Q: What does r²SCAN+rVV10 give for Nb1 O5 V1 (space group No. 8)?
A: The cell volume per atom is 13 Å^3/atom.

Q: What does r²SCAN give for Mg1 N4 O3 Sc6 (space group No. 146)?
A: The cell volume per atom is 11 Å^3/atom.

Q: What does r²SCAN give for Au2 H1 Pd2 (space group No. 139)?
A: The cell volume per atom is 13 Å^3/atom.

Q: What does r²SCAN+rVV10 give for Ge10 Te3 (space group No. 204)?
A: The cell volume per atom is 25 Å^3/atom.

Q: What does vdW-DF3-opt2 give for As1 I2 La2 (space group No. 166)?
A: The cell volume per atom is 36 Å^3/atom.

Task: estimate the HSE06+D3 result for ordered Sb$_{2}$Se$_{0.75}$S$_{2.25}$ (space group No. 2).
Answer: cell volume per atom 24 Å^3/atom

Task: estimate the r²SCAN result for Co1 Zn1 (space group No. 221) (spin-unpolarized).
Answer: cell volume per atom 11 Å^3/atom

Task: estimate the r²SCAN+rVV10 result for pyrochlore-type Sc$_{2}$Si$_{2}$O$_{7}$.
Answer: cell volume per atom 9 Å^3/atom
Experiment gives Sc2Si2O7 (C2/m) a volume of 11.47 Å³/atom (diffraction).

Task: estimate the r²SCAN result for ZrTi2 (space group P6/mmm).
Answer: cell volume per atom 20 Å^3/atom

Task: estimate the r²SCAN result for Si10 Ta2 W3 (space group No. 139).
Answer: cell volume per atom 14 Å^3/atom

Task: estimate the r²SCAN result for Pa1 Rh1 Sn1 (space group No. 216).
Answer: cell volume per atom 24 Å^3/atom

Task: estimate the r²SCAN result for Fe1 In1 O6 Sn2 (space group No. 146).
Answer: cell volume per atom 12 Å^3/atom

Q: What does r²SCAN give for As1 Sc6 Se5 (space group No. 12)?
A: The cell volume per atom is 20 Å^3/atom.

Q: What does r²SCAN give for H4 Rh3 Ru3 (space group No. 166)?
A: The cell volume per atom is 9 Å^3/atom.

Q: What does r²SCAN+U give for Na1 Ni2 O4 (space group No. 10)?
A: The cell volume per atom is 11 Å^3/atom.

Task: estimate the r²SCAN result for Hf1 N8 Sc5 Ti2 (space group No. 10).
Answer: cell volume per atom 11 Å^3/atom